First-principles data

tetragonal Cu$_{4}$S$_{3}$Tl (P4/mmm, #123) was studied in r²SCAN, where its volume equals 18 Å³ per atom. orthorhombic CCo$_{2}$Ho$_{2}$Sn (Immm, #71) was studied in r²SCAN, where its volume equals 18 Å³ per atom. rhombohedral PdY$_{2}$Zn$_{16}$ (R3m, #160) was studied in r²SCAN, where its volume equals 15 Å³ per atom. Within r2SCAN+rVV10, olivine-type GdGeNaO$_{4}$ is found to have a volume of 14 Å³ per atom. Within GGA-PBEsol, tetragonal B$_{4}$Rh$_{4}$Th (P4$_{2}$/nmc, #137) is found to have a volume of 12 Å³ per atom. triclinic Ag$_{12}$HfIn$_{12}$Se$_{36}$Zn$_{11}$ (P1, #1) was studied in r2SCAN+rVV10, where its volume equals 26 Å³ per atom. Within r2SCAN+rVV10, orthorhombic As$_{3}$Ga$_{5}$Te$_{3}$ (Pmm2, #25) is found to have a volume of 26 Å³ per atom. trigonal H$_{6}$MgSr$_{2}$ (P$\bar{3}$m1, #164) was studied in r²SCAN, where its volume equals 12 Å³ per atom. tetragonal BeCu$_{2}$GeTe$_{4}$ (I$\bar{4}$, #82) was studied in r²SCAN, where its volume equals 26 Å³ per atom. When KGdMo2O8 (Pbcn) is measured, the volume is 15.51 Å³/atom (293 K, diffraction). Within r²SCAN, KGdMo2O8 (Pbcn) is found to have a volume of 16 Å³ per atom. NaCaMgAlSi4O12 (C2) was studied in r2SCAN+rVV10, where its volume equals 10 Å³ per atom. Sc4C3 (I-43d) was studied in r²SCAN, where its volume equals 13 Å³ per atom. monoclinic Ru$_{3}$Si$_{2}$W (P2$_{1}$/m, #11) was studied in r²SCAN, where its volume equals 14 Å³ per atom. Within r²SCAN, orthorhombic Dy$_{4}$PbTe$_{3}$ (Cmmm, #65) is found to have a volume of 30 Å³ per atom. Within r²SCAN, monoclinic N$_{6}$Ti$_{5}$Zr (C2/m, #12) is found to have a volume of 10 Å³ per atom. Within r²SCAN, Nb2RuB2 (P4/mnc) is found to have a volume of 12 Å³ per atom.